DFT results

crystal, symmetry, lab value, functional, result
CaMnRuO6, P312, -, r²SCAN+U, EFG tensor eigenvalue V_zz for Ca -1.23 ×10²¹ V/m²; calcium electric field gradient (EFG) asymmetry parameter 0.00; absolute value of the nuclear quadrupole coupling constant of calcium 1.22 MHz; highest-frequency Ca NQR line 0.261 MHz; EFG tensor eigenvalue V_zz for Mn 0.63 ×10²¹ V/m²; manganese electric field gradient (EFG) asymmetry parameter 0.00
monoclinic Berthollet's salt, "P21/m, monoclinic", band gap 8.0 eV (reflection and photoemission yield spectra), HSE06 hybrid DFT, calculated energy band gap 7.18 eV
PuLiO4, "P21/c, monoclinic", -, r²SCAN shifted to the HSE06 gap, static index of refraction (electronic only) 2.18; electronic contribution to the dielectric constant 4.74; refractive index n (λ = 589 nm) 2.28; long-wavelength Δn 0.251; optical birefringence at 589 nm 0.301; Abbe number V_d 13
Be13Np, "Fm-3c, cubic", -, r2SCAN meta-GGA, ΔH_f -0.15 eV per atom